With r²SCAN, we obtain for Bi2CoY6 (space group P-62m) a maximum atomic magnetic moment μ_max of 1.34 μ_B, a magnetization of 0.16 T, a modulus of the electron spin polarization P(E_F) of 35 % and an E(lowest non-FM order) − E(FM) of 21 meV per magnetic atom.
Calculations on CCoTb (space group P42/mmc) with r²SCAN (remark: 4f moments left out) yield a maximum atomic magnetic moment μ_max of 1.35 μ_B, a magnetization of 0.00 T, a modulus of the electron spin polarization P(E_F) of 0.00 % and an E(lowest non-FM order) − E(FM) of -69 meV per magnetic atom.
Calculations on Chevrel phase LiMo6Se8 (space group R-3) with r²SCAN (remark: the magnetic order is undecided) yield a maximum atomic magnetic moment μ_max of 0.05 μ_B, a magnetization of 0.02 T, a modulus of the electron spin polarization P(E_F) of 10 % and an E(lowest non-FM order) − E(FM) of 0.0 meV per magnetic atom.
Calculations on IrU (space group Cmcm) with r²SCAN (remark: the magnetic order is undecided) yield a maximum atomic magnetic moment μ_max of 1.85 μ_B, a magnetization of 0.00 T, a modulus of the electron spin polarization P(E_F) of 0.00 % and an E(lowest non-FM order) − E(FM) of -2 meV per magnetic atom. In experiments on IrU (P21), the saturation moment per atom is 0.25 μB (ordered moment). In experiments on IrU (monoclinic, P21), the ordered moment is 0.6 μB (for U).
Calculations on Ba2InO4 (space group I4/mmm) with r2SCAN+rVV10 yield a maximum atomic magnetic moment μ_max of 0.27 μ_B, a magnetization of 0.10 T, a modulus of the electron spin polarization P(E_F) of 100 % and an E(lowest non-FM order) − E(FM) of 5 meV per magnetic atom.
Calculations on AsLaLi (space group P-6m2) with r2SCAN+rVV10 yield a maximum atomic magnetic moment μ_max of 0.30 μ_B, a magnetization of 0.16 T, a modulus of the electron spin polarization P(E_F) of 37 % and an E(lowest non-FM order) − E(FM) of 6 meV per magnetic atom.
With r²SCAN, we obtain for CsCl-type CoSc a maximum atomic magnetic moment μ_max of 1.18 μ_B, a magnetization of 0.00 T and a modulus of the electron spin polarization P(E_F) of 0.00 %.
With r²SCAN, we obtain for Al2CoZr6 (space group P-62m) (remark: the magnetic order is undecided) a maximum atomic magnetic moment μ_max of 0.11 μ_B, a magnetization of 0.08 T, a modulus of the electron spin polarization P(E_F) of 12 % and an E(lowest non-FM order) − E(FM) of 3 meV per magnetic atom.